DFT-LDA predicts that MgCu2Ga (space group C2/m) has a calculated bandgap energy of 0.00 eV.
HSE predicts that Sr₂Nb₂O₇ (strontium niobium oxide) (space group Cmc2₁, #36) has a calculated bandgap energy of 4.14 eV. Experimentally, it has a band gap of 4.0 eV (layered perovskite).
DSH predicts that Pt₂PbSrBa₂O₆ (space group Cm, #8) has a calculated bandgap energy of 2.73 eV.
DFT-LDA gives MoTiSe₂Te₂ (space group P6̄m2, #187) a calculated bandgap energy of 0.00 eV.
r2SCAN+D3(BJ)-ATM predicts that ScNbO₄ (scandium niobium oxide) (space group P2₁/c, #14) has a calculated bandgap energy of 2.51 eV. When ScNbO4 (P2/c) is measured, the optical gap is 4.8 eV (from a fit with excitons, not a Tauc plot, at room temperature, by diffuse reflectance, on a powder).
vdW-DF-cx gives Sc3GaN4 (space group Pmmm) (+2.4% biaxial strain in the (010) plane, other dimensions held) a calculated bandgap energy of 0.52 eV.
HSE gives MgCdSn₂Sb₄ (magnesium cadmium tin antimonide) (space group I4̄, #82) a calculated bandgap energy of 0.59 eV.
MGGAC predicts that Ca2LaTaO6 (space group C2/m) has a calculated bandgap energy of 4.12 eV.
HSE gives SnC₂O₄ (space group C2/c, #15) a calculated bandgap energy of 3.79 eV.
HSE predicts that AlB₂N₃ (space group Imm2, #44) (+2% biaxial strain parallel to (010)) has a calculated bandgap energy of 4.58 eV.
HSE gives Nb2VWAl2 (space group C2/m) a calculated bandgap energy of 0.00 eV.
TASK gives Sr₄Zn₂SbAsBi₂ (space group Cm, #8) a calculated bandgap energy of 0.86 eV.
HSE gives Sc2GaN3 (space group C2/m) (on the lattice of Sc2InN3) a calculated bandgap energy of 1.75 eV.
r²SCAN predicts that MgFe2O3 (space group C2/m) (at 3 GPa) (remark: not the ground state) has a calculated bandgap energy of 0.47 eV.
HSE predicts that InGaZnO4 (space group R3m) (-3% biaxial strain in the (0001) plane, other dimensions held) has a calculated bandgap energy of 3.19 eV. In experiments on unstrained InGaZnO4 (R-3m), the band gap is 3.27 eV (powder, optical gap).
GGA-PBEsol predicts that FrK₃Br₄ (francium potassium bromide) (space group Cmmm, #65) has a calculated bandgap energy of 4.02 eV.